DFT results

Cs$_{2}$AuBr (Fm$\bar{3}$m) by r²SCAN (remark: without LO-TO splitting) -> highest-frequency Γ mode without LO–TO splitting 71 1/cm
ordered Mg$_{0.75}$Zn$_{0.25}$O (C2/m) by optB88-vdW -> mean atomic volume 9.6 A^3/atom
Cu$_{2}$Ga$_{2}$S$_{5}$ (P$\bar{3}$m1) by rVV10 -> formation energy from the elements -0.51 eV atom⁻¹
Ca3PBr3 (Pm-3m) by r²SCAN+D3(BJ)-ATM -> theoretical lowest direct bandgap 1.973 eV
NaRhTe$_{2}$ (R3m) by r²SCAN -> density 6.167 g cm⁻³, mean distance to the closest neighbouring atom 2.824 Å, a-axis length 4.040 Å, unit-cell parameter c 21.78 Å, mean Te-site bond distance (CN = 3) 2.688 Å
Cu3Au-type MnNi$_{3}$, +1.6% isotropic strain within the (001) plane by MACE-MPA-0 (machine-learned potential) -> frequency of the lowest Γ-point optical mode (negative values denote imaginary frequencies) 179.4 1/cm
CaNb$_{2}$Ru$_{3}$ (P4/mmm) by r²SCAN -> electrical resistivity at 300 K 30.6 μΩ cm
MnGaGe (P4/nmm), under uniaxial strain of -1.6% in the [100] direction by PBEsol -> density of states N(E) averaged over approximately E$_{F}$ ± 0.2 eV 0.603 states/eV per atom, spin polarisation in the vicinity of the Fermi level -52.77 %, highest spin moment of any atom 1.770 Bohr magnetons, elastic strain energy 0.679 meV/atom, stress along the uniaxial loading direction (positive for tension) -1.378 GPa; vs observed: unstrained MnGaGe (Cu2Sb type, P4/nmm): ordered moment 1.66 μB (for Mn, M(I) site)
Pd2AuIn (P4/mmm) by PET-OMAD-S (machine-learned potential) -> elastic stiffness coefficient c$_{44}$ 74.88 GPa, ν$_{VRH}$ 0.352, longitudinal sound velocity v$_{l}$ (polycrystalline) 4.071 km s⁻¹, transverse wave speed c$_{T}$ in a polycrystalline solid 1.946 km s⁻¹, elastic Debye temperature θ$_{D}$ 257.5 K
Mg$_{2}$Cu$_{3}$As (R$\bar{3}$m) by HSE06 (remark: without LO-TO splitting) -> highest-frequency Γ mode without LO–TO splitting 274 1/cm
zinc-blende mercury sulfide, +2% isotropic strain within the (001) plane by PET-OMAD-S+D3(BJ) (machine-learned potential) (remark: without LO-TO splitting) -> highest-frequency Γ mode without LO–TO splitting 187 1/cm; vs observed: HgS (F-43m): highest zone-centre phonon 177 cm⁻¹ (film, optical spectra)
ordered In$_{0.25}$Al$_{0.75}$Se (P6$_{3}$mc), at p = 3 GPa by r²SCAN+D3(BJ) -> a-axis length 3.741 Å, unit-cell parameter c 31.66 Å, density 4.428 g cm⁻³, mean distance to the closest neighbouring atom 2.469 Å, shortest Al nearest-neighbour distance 2.429 Å, d$_{max}$ from Al to its first coordination shell 2.622 Å
AgCuHgSnSe$_{4}$ (I$\bar{4}$) by PBEsol -> mean atomic volume 25.7 A^3/atom
cubic lithium bismuthide by PBEsol -> lattice thermal conductivity (κ$_{xx}$ + κ$_{yy}$ + κ$_{zz}$)/3 at room temperature 2.719 W/(m·K), isotropic average of the lattice thermal conductivity tensor at room temperature in the absence of isotopic disorder 2.732 W/(m·K)
Ba$_{2}$LaNbO$_{6}$ (R$\bar{3}$), -1.6% isotropic strain within the (0001) plane by HISS+SOC -> theoretical lowest direct bandgap 5.496 eV
SrMg$_{3}$SnN$_{4}$ (Cm), +2.25% equibiaxial strain in (001), other strain components zero by HSE06 -> theoretical energy gap 1.99 eV
ordered In$_{0.4}$Sc$_{0.6}$N (C2/m) by PET-MAD-S 1.6 (machine-learned potential) -> bulk modulus 191 GPa
Ga$_{3}$P$_{2}$As (P3m1) by HSE06 -> theoretical energy gap 2.09 eV
baddeleyite-type NbNO by HSE06 -> mean atomic volume 10.6 A^3/atom; vs observed: volume 10.65 Å³/atom (diffraction)
SrNi$_{2}$Al$_{3}$ (P6/mmm) by HSE06 -> bulk modulus 91 GPa
NbPtS$_{3}$Se (P3m1) by GFN1-xTB (tight binding) (remark: doubtful: it relaxed to a cell whose proportions differ from the given one's by over 8%; without LO-TO splitting) -> highest-frequency Γ mode without LO–TO splitting 304 1/cm
Au$_{4}$CuSi (P4/mmm) by HSE06 -> theoretical energy gap 0.00 eV
Ti$_{2}$PdAg (P4/mmm) by PBEsol -> formation energy from the elements -0.26 eV atom⁻¹
CsLiHgSe$_{2}$ (I$\bar{4}$m2) by PBEsol (remark: without LO-TO splitting) -> highest-frequency Γ mode without LO–TO splitting 278 1/cm